Computed values

compound & space group & case & functional & theoretical band gap [eV] & measured \\
\hline
CdGeTe & P3m1 & - & HSE06 & 0.0 & - \\
Mg4SiGe3P2As6 & P1 & - & HSE06 & 1.9 & - \\
L21 MnCo2Si & - & biaxial ε∥ = -2.4%, (001) plane & PBEsol+DMFT & 0.0 & unstrained MnCo2Si (full-Heusler, Fm-3m): band gap 0 eV (metallic, no gap) \\
C6H6BrN & P21/m, #11 & under an applied pressure of 3 GPa & LDA & 3.4 & - \\
arsenic monosulfide (AsS) & C2/c, #15 & - & evGW0@r2SCAN & 2.5 & AsS (α-realgar, P21/c): band gap 2.4 eV \\
YLuC3N6 & R3, #146 & - & HSE06 & 4.9 & - \\
bismuth tungstate (Bi2WO6) & Aea2, #41 & - & vdW-DF3-opt1 & 2.4 & - \\
Sc3Ga2Al3N8 & Cmm2 & - & PBEsol0 & 4.5 & - \\
Ti3Se4 & C2/m, #12 & under an applied pressure of 6 GPa & HSE06 & 0.0 & Ti3Se4 (C2/m) at ambient pressure: band gap 0 eV (metallic, no gap) \\
L21 Ni2CuSn & - & under an applied pressure of 4 GPa & HSE06 & 0.0 & - \\
Ta2Ru4NiPt & P4/mmm, #123 & - & HSE06 & 0.0 & - \\
zinc-blende MgSe & F-43m & +2.25% shear strain between [001] and [110] & HSE06 & 3.5 & unstrained MgSe (zinc blende, F-43m): band gap 4.05 eV (300 K) \\